PBEsol run on CoPd in #166 finished: volume = 12.8 Å³ per atom
PBE run on Al2In4N3P3 in #8 finished: volume = 18.8 Å³ per atom
PBE run on Hf6ZrMoN4 in #44 finished: volume = 15.1 Å³ per atom
r2SCAN run on zirconium silicate (ZrSiO4) in #141 finished: volume = 11.0 Å³ per atom; vs expt.: volume = 10.95 Å³/atom (diffraction)
PBE run on CoNiAs2 in #58 finished: volume = 14.1 Å³ per atom
PET-OMat-S (machine-learned potential) run on InGaNSb in #156 finished: volume = 22.4 Å³ per atom
PBEsol run on CdZn2Te3 in #119 finished: volume = 29.9 Å³ per atom
PBEsol run on LiAg3Mg2C4O12 in #1 finished: volume = 10.7 Å³ per atom
PET-OMat-S (machine-learned potential) run on BaAg2TiS4 in #23 finished: volume = 24.7 Å³ per atom
PET-OMat-S (machine-learned potential) run on VAlO3 in #148 finished: volume = 9.7 Å³ per atom
PET-OMAD-S (machine-learned potential) run on YInN2 in R-3m finished: volume = 13.4 Å³ per atom
r2SCAN run on KNaTe in #62 finished: volume = 33.9 Å³ per atom; vs expt.: volume = 33.78 Å³/atom (diffraction)